Ba2Mn3Sb2O2 (I4/mmm): theory against experiment

### Lattice constant a
| source | value | notes |
|---|---|---|
| DFT-PBEsol | 4.051 Å | calculated |
| expt. | 4.367 Å | - |

### Lattice constant c
| source | value | notes |
|---|---|---|
| DFT-PBEsol | 21.25 Å | calculated |
| expt. | 20.78 Å | tetragonal layered 2322-type, single crystal, 6 K, single-crystal neutron diffraction |